Computed values

HgZn2S3 in Cm by HSE06 -> unit-cell edge length a 6.824 angstrom, b 3.939 angstrom, c 10.02 angstrom, density ρ 5.414 g cm⁻³, mean distance to the closest neighbouring atom 2.380 angstrom, average distance between Zn and its 4 nearest neighbours 2.378 angstrom
Al2 Au1 Cu9 in P-3m1, trigonal by r²SCAN -> theoretical band gap 0.0 eV
Mg2 Pd3 Sc1 in P4/mmm, tetragonal, -1.5% uniaxial strain along [110] by GGA-PBEsol (remark: doubtful) -> E_strain 1.582 meV/atom
Bi2 O2 Te1 in I4/mmm, tetragonal by HSE06 -> average volume per atom 20 A^3/atom
Ga4 Sr1 Y1 in F-43m, cubic by r²SCAN+D3(BJ) -> average volume per atom 20 A^3/atom
K1 La2 Nb1 O6 in C2/m, monoclinic, +1.5% biaxial strain in the (010) plane by r²SCAN+D3(BJ) -> average volume per atom 16 A^3/atom
beta-Mg2Si, -1% biaxial strain in the (111) plane by N12 -> average volume per atom 20 A^3/atom; vs measured: unstrained Mg2Si (Fm-3m): volume = 21.34 Å³/atom (diffraction)
Cs3GaF6 in P-1 by r²SCAN -> Hill shear modulus 5.61 GPa, Young's modulus (Voigt–Reuss–Hill average) 15.98 GPa, highest phonon frequency at q = 0 for the cell used in the calculation 523.9 cm⁻¹, Poisson's ratio (Voigt–Reuss–Hill average) 0.424, longitudinal wave speed cL in a polycrystal 3.014 km/s, isotropic aggregate VS 1.095 km/s
Ba1 Ge1 Sr1 in F-43m, cubic by HSE06 -> average volume per atom 41 A^3/atom
Nb1 O1 in P4/nmm, tetragonal by GGA-PBEsol -> electronic DOS in a window of about ±0.2 eV centered on the Fermi energy 0.706 states/eV per atom, mean Fermi velocity ⟨vF⟩ 3.666 10⁵ m/s
half-Heusler ScRhTe, +0.75% biaxial strain in the (001) plane by PET-MAD-S 1.6+D3(BJ) (machine-learned potential) -> average volume per atom 21 A^3/atom
ordered LaYTe0.5Se1.5At2 in Cm, monoclinic by PET-MAD-S 1.6+D3(BJ) (machine-learned potential) -> B0 20 GPa
ordered Sc0.5Ga0.5N in P2/m, monoclinic, +1.2% biaxial strain in the (100) plane by GGA-PBEsol -> E_strain 3.916 meV/atom, avg. in-plane stress (+ = tension) 4.936 GPa
Ti4PdHg in P4/mmm by r²SCAN -> E_f -0.3 eV/atom
Ca1 S2 Se3 Sn4 in Cm, monoclinic by HSE06 -> theoretical direct gap Eg,dir 0.675 eV
ordered Hf0.5Zr0.25Ti0.25Se2 in C2/m, monoclinic by r²SCAN+rVV10 -> average volume per atom 25 A^3/atom